HfVF6 (Fm-3m): calculated and measured properties

Lattice constant a: calculated: r²SCAN 8.124 Å; HSE06 8.157 Å | expt.: 8.042 Å (diffraction)
Volume: calculated: LDA 15.69 Å³/atom; PBE 17.17 Å³/atom; SevenNet-l3i5 (machine-learned potential) 17.48 Å³/atom; SCAN+rVV10 16.36 Å³/atom; PET-OMat-S (machine-learned potential) 17.46 Å³/atom; r²SCAN 16.76 Å³/atom; HSE06 16.97 Å³/atom; WC 16.35 Å³/atom; PBEsol 16.48 Å³/atom; PBE0 16.96 Å³/atom; r²SCAN+U 16.87 Å³/atom; MACE-MPA-0 (machine-learned potential) 17.35 Å³/atom; r²SCAN+rVV10 16.61 Å³/atom; TPSS 16.84 Å³/atom | expt.: 16.25 Å³/atom (diffraction)